First-principles data

## 2H-tungsten diselenide
r²SCAN results
remark: without LO-TO splitting
highest zone-center phonon frequency: 308 cm⁻¹
observed: highest zone-centre phonon = 310 cm⁻¹ (resonant Raman scattering)

## CaF2 [Fm-3m]
rev-vdW-DF2 results
remark: without LO-TO splitting
highest zone-center phonon frequency: 321 cm⁻¹
observed: highest zone-centre phonon = 323 cm⁻¹ (fluorite, single crystal, 300 K, Raman spectroscopy)

## cubic nickel diselenide
OFR2 results
net magnetic moment: 0.00 μB per atom

## Fe2(SeO3)3 [P63/m]
PBE results
formation energy: -0.91 eV per atom
observed: Fe2(SeO3)3 (phase not stated): formation enthalpy = -1706.2 kJ/mol (298 K)

## SrFe2As2 (Sr-122) [I4/mmm, tetragonal]
revTPSS results
volume: 18.5 Å³ per atom
observed: volume = 19.04 Å³/atom (diffraction)

## B1 lithium bromide
vdW-DF2 results
lattice constant a: 5.601 Å
observed: a = 5.42 Å (fcc, 0 K, extrapolated from room temperature to static limit, zero-point motion removed)

## powellite (calcium molybdate)
vdW-DF-cx results
isotropic shear modulus: 38.1 GPa
isotropic Young's modulus: 98.8 GPa
isotropic Poisson's ratio: 0.298
elastic constant C11: 146 GPa
elastic constant C12: 64.2 GPa
elastic constant C13: 47.5 GPa
observed: shear modulus = 40 GPa, Young's modulus = 103 GPa, Poisson's ratio = 0.29, C11 = 145 GPa (tetragonal 4/m, single crystal), C12 = 66.4 GPa (single crystal), C13 = 47 GPa (powellite, single crystal, 298 K)

## InAs (indium arsenide)
HSE06+D3 results
calculated least direct gap: 0.59 eV
observed: band gap = 0.35 eV (zincblende, 300 K)